Calculated properties

We ran DFT (PBEsol) on In4GaSb5 [Imm2] and found that its lattice constant a is 4.553 Å, its lattice constant b is 22.70 Å, its lattice constant c is 6.400 Å, its density is 5.713 g/cm³, its mean distance to the nearest neighbour is 2.747 Å and its shortest distance between two atoms is 2.653 Å. We ran DFT (PBEsol) on Cd substituting for In in Sc3InN4 [P4/mmm] (1 in 4) and found that its lattice constant a is 3.183 Å, its lattice constant c is 9.159 Å, its mean distance from the doped site to its 6 nearest neighbours is 2.342 Å and its change in volume per atom is 0.279 %. We ran DFT (PBEsol) on Pd substituting for Ag in Ag [Fm-3m] (1 in 27) and found that its lattice constant a is 4.046 Å, its mean distance from the doped site to its 12 nearest neighbours is 2.849 Å and its change in volume per atom is -0.507 %. Measurements on CoGe (P213) find a = 4.64 Å (295 K, powder X-ray diffraction). We ran DFT (PBEsol) on B20 CoGe [P213] and found that its lattice constant a is 4.575 Å.